Calculated properties

According to DFT-r2SCAN, PdPtF6(11-20) (space group R-3) (5.3-Å-thick slab) has a DOS within ~0.2 eV of E_F of 1.116 states/eV per atom.

According to DFT-r2SCAN, a (0001) slab of Fe3Co2 (parent-cubic {111} orientation, thickness of about 8 Å, with replacement of the outermost cobalt by manganese) has a DOS within ~0.2 eV of E_F of 0.591 states/eV per atom, a spin polarization near the Fermi level of -57.85 % and a highest spin magnetic moment among all atomic sites of 4.036 μB.

At the DFT-PBEsol level, Ni shows a DOS within ~0.2 eV of E_F of 1.713 states/eV per atom, a Fermi velocity averaged over the Fermi surface of 2.796 10⁵ m/s, a spin polarization near the Fermi level of -79.30 % and a highest spin magnetic moment among all atomic sites of 0.684 μB. Measurements on it find an ordered moment of 0.6 μB (for Ni, reduced to saturation at 0 K).

According to DFT-r2SCAN, a (111) slab of Ag (thickness t ≈ 12 Å) has a DOS within ~0.2 eV of E_F of 0.268 states/eV per atom.

According to DFT (LDA), Fe2Ni3 (space group Immm) has a DOS within ~0.2 eV of E_F of 0.886 states/eV per atom, a spin polarization near the Fermi level of -61.07 % and a highest spin magnetic moment among all atomic sites of 2.654 μB.

According to PBE+D3(BJ), a sheet of CuSnO2 (space group P4mm) (3 layers) (remark: doubtful) has a DOS within ~0.2 eV of E_F of 0.382 states/eV per atom.

According to DFT (LDA), MnSe2(001) (space group Pa-3) (5.8-Å-thick slab) (remark: not the ground state; doubtful) has a DOS within ~0.2 eV of E_F of 0.289 states/eV per atom and a spin polarization near the Fermi level of -78.52 %.

According to optB88-vdW, MoRu (space group P-6m2) has a DOS within ~0.2 eV of E_F of 0.905 states/eV per atom and a Fermi velocity averaged over the Fermi surface of 5.211 10⁵ m/s.

According to optB88-vdW, a sheet of 1T-TiSe2 (space group P-3m1) (1 layer) has a DOS within ~0.2 eV of E_F of 0.283 states/eV per atom.

According to LDA+SOC, a (0001) slab of Sb (ca. 7 Å thick, outermost antimony exchanged for tin) has a DOS within ~0.2 eV of E_F of 0.709 states/eV per atom.

At the DFT (LDA) level, ordered PtGe0.5Si0.5(001) (space group P21/c) (11.0-Å-thick slab) shows a DOS within ~0.2 eV of E_F of 0.356 states/eV per atom.

At the DFT-PBE level, B2 RuAl(110) (10.6-Å-thick slab) shows a DOS within ~0.2 eV of E_F of 0.990 states/eV per atom.

According to PW91, L12 Ag3Au(111) (7.2-Å-thick slab) (remark: doubtful) has a DOS within ~0.2 eV of E_F of 0.496 states/eV per atom.

According to DFT-PBE, Ti2CN(110) (space group P4/mmm) (10.6-Å-thick slab) has a DOS within ~0.2 eV of E_F of 0.306 states/eV per atom.

At the DFT-PBE level, HfTaC2 (space group R-3m) shows a DOS within ~0.2 eV of E_F of 0.265 states/eV per atom and a Fermi velocity averaged over the Fermi surface of 7.776 10⁵ m/s.

According to DFT-PBEsol, L10 CoPt(110) (11.3-Å-thick slab) has a DOS within ~0.2 eV of E_F of 1.281 states/eV per atom and a highest spin magnetic moment among all atomic sites of 1.994 μB.

According to AM05, B1 CdSe(001) (14.2-Å-thick slab) (remark: doubtful) has a DOS within ~0.2 eV of E_F of 0.142 states/eV per atom.

At the r²SCAN+rVV10 level, La2Pd2Cd (space group P4/mbm) (remark: doubtful) shows a DOS within ~0.2 eV of E_F of 0.662 states/eV per atom.

According to DFT-PBE, C40 NbSi2(0001) (space group P6422) (6.6-Å-thick slab) has a DOS within ~0.2 eV of E_F of 0.935 states/eV per atom.

According to DFT-PBEsol, B2NAs(010) (space group C2/m) (4.0-Å-thick slab) has a DOS within ~0.2 eV of E_F of 0.197 states/eV per atom.

At the DFT-r2SCAN level, a (100) slab of WP (thickness t ≈ 9 Å) shows a DOS within ~0.2 eV of E_F of 0.524 states/eV per atom.

At the DFT-PBE level, the (110) surface of MoReS2Te2 (space group Imm2) (15.0 Å film) shows a DOS within ~0.2 eV of E_F of 0.308 states/eV per atom.

At the DFT-PBE level, Sr2LaTaAs4 (space group C2/m) shows a DOS within ~0.2 eV of E_F of 0.206 states/eV per atom.

At the DFT-PBEsol level, Be3Mn (space group Pm-3m) shows a DOS within ~0.2 eV of E_F of 0.473 states/eV per atom, a Fermi velocity averaged over the Fermi surface of 3.185 10⁵ m/s, a spin polarization near the Fermi level of 48.97 % and a highest spin magnetic moment among all atomic sites of 0.977 μB.

According to DFT-PBEsol, the (001) surface of Ta2Nb2Mo2C3 (space group C2/m) (7.0 Å film) has a DOS within ~0.2 eV of E_F of 0.818 states/eV per atom.

According to AM05, TiVMnFe (space group P4mm) (remark: doubtful) has a DOS within ~0.2 eV of E_F of 0.287 states/eV per atom.

At the r²SCAN+D3(BJ) level, Hf4N3(100) (space group I4/mmm) (11.2-Å-thick slab) shows a DOS within ~0.2 eV of E_F of 0.417 states/eV per atom.

At the RPBE level, ordered W0.5Mo1.5N (space group Imm2) shows a DOS within ~0.2 eV of E_F of 0.541 states/eV per atom.

At the WC level, a (111) slab of Ag3Zn (ca. 9 Å thick, outermost silver exchanged for platinum) (remark: doubtful) shows a DOS within ~0.2 eV of E_F of 0.348 states/eV per atom.

According to DFT-r2SCAN, HfPtGe2 (space group Pmn21) has a DOS within ~0.2 eV of E_F of 0.343 states/eV per atom.

At the DFT-PBE level, the (111) surface of NiSi2 (space group Fm-3m) (9.3 Å film) shows a DOS within ~0.2 eV of E_F of 0.336 states/eV per atom.

At the revPBE level, an atomically thin sheet of 1T-TaS2 (N = 3 layers) shows a DOS within ~0.2 eV of E_F of 0.484 states/eV per atom.